| crystal | symmetry | method | volume [Å³/atom] | experimental value |
|---|---|---|---|---|
| tetragonal strontium copper tungstate | #87 | DFT-r2SCAN | 12.4 | volume 12.32 Å³/atom (diffraction) |